Calculations on PbSb2O6-type CaO6Sb2 with r2SCAN, of the electrons alone yield a birefringence of 0.178 and a refractive index (RI) of 1.836. Calculations on orthorhombic Br3NaNb2O4 (No. 35) (start: r²SCAN) with GW (G0W0@r2SCAN) yield a calculated E_gap of 3.05 eV. With hybrid DFT (HSE06), we obtain for triclinic CsI2O4Sb3 (No. 1) a calculated E_gap of 2.96 eV. Calculations on orthorhombic CaN6 (No. 70) with r2SCAN+rVV10 yield a formation energy of -0.26 eV per atom. Experiment gives it a formation enthalpy of 3.5 kcal/mol (298 K). With DFT (r2SCAN), we obtain for MgCdIn (P4mm) a net magnetic moment μ of 0.00 μB per atom. Calculations on SrCdAsH (P3m1) with DFT (r2SCAN) yield a crystallographic density Dx of 5.35 g cm⁻³, an E_compound − E_competing phases of 32 meV atom⁻¹ and an E_coh of 2.75 eV per atom. With r2SCAN+rVV10, for the best-conducting or the mean polarisation, we obtain for tetragonal AsNNiTh (No. 129) a lowest plasmon resonance energy (max-conductivity or avg. polarization) of 1.14 eV. Calculations on Tl3AlF6 (Fm-3m) with hybrid DFT (HSE06) yield a formation energy of -2.58 eV per atom. With hybrid DFT (HSE06), we obtain for KLaPdO3 (C2/m) a calculated direct gap Eg^dir of 2.57 eV. With r2SCAN+rVV10, we obtain for trigonal In10MoS2 (No. 156) a formation energy of -0.21 eV per atom. With hybrid DFT (HSE06), we obtain for monoclinic CsPd2RbTe4 (No. 13) a calculated direct gap Eg^dir of 1.10 eV. Calculations on monoclinic InKS2 (No. 15) with DFT (r2SCAN) yield a formation energy of -1.17 eV per atom. Calculations on HfGeSe (P4/nmm) (wavelength: 633, thickness: 10) with DFT (r2SCAN) yield a CIELAB chroma of 3, a solar absorption efficiency of a flat surface of 53 %, a T_vis (daylight, 10 nm thick film) of 33 %, a width of the energy window where the principal components of Re ε differ in sign of 0.43 eV and a difference in %R between polarizations (λ = 633 nm) of 5 points. With DFT (r2SCAN), we obtain for BaTiO3 (Pnma) a lowest optic-mode frequency ω_opt,min of 100 1/cm, a frequency of the softest polar mode of 106 1/cm and a spectral width with ε′ < 0 between 30 and 330 cm⁻¹ of 79 1/cm. Calculations on TlTaSe2 (P-6m2) with DFT (PBEsol) yield an electron-phonon resistivity at 300 K of 106.9 micro-ohm cm. With DFT (r2SCAN), we obtain for tetragonal AsLiOs (No. 129) a crystallographic density Dx of 9.12 g cm⁻³, an E_compound − E_competing phases of 140 meV atom⁻¹, an E_coh of 4.51 eV per atom and a DOS at EF of 0.31 per eV per atom. Calculations on hexagonal CuEr3S7Si (No. 173) with hybrid DFT (HSE06) (remark: 4f levels left out) yield a calculated E_gap of 2.79 eV. With r2SCAN+rVV10, we obtain for cubic H2Lu a volume of 10.3 Å^3/atom. When it is measured, the volume is 10.62 Å³/atom (diffraction). Calculations on cubic MgO6Pb2Te with DFT (r2SCAN) yield an electron DOS mass of 0.50 mₑ, a lightest principal electron mass of 0.50 mₑ, a heaviest principal electron mass of 0.50 mₑ, an energy separation to the next conduction band at the CBM of 3.87 eV, a density of states effective mass of holes mdh of 3.20 mₑ and a smallest principal effective mass of holes of 1.09 mₑ. With DFT (r2SCAN), we obtain for hexagonal BMo3Sn2Ti3 (No. 189) a crystallographic density Dx of 7.70 g cm⁻³, an E_compound − E_competing phases of 26 meV atom⁻¹, an E_coh of 5.20 eV per atom and a DOS at EF of 0.57 per eV per atom. With DFT (r2SCAN), we obtain for Th2Ir3Al9 (Cmcm) a net magnetic moment μ of 0.00 μB per atom. With hybrid DFT (HSE06), we obtain for Ba(BF4)2 (C2/m) a calculated E_gap of 10.62 eV. With anisotropic Eliashberg theory in PBEsol, we obtain for cubic CdRhSb (No. 216) a Tc obtained by solving the anisotropic Eliashberg equations of 2.7 K. Calculations on trigonal I6PbTh (No. 149) with hybrid DFT (HSE06) yield a calculated direct gap Eg^dir of 4.02 eV.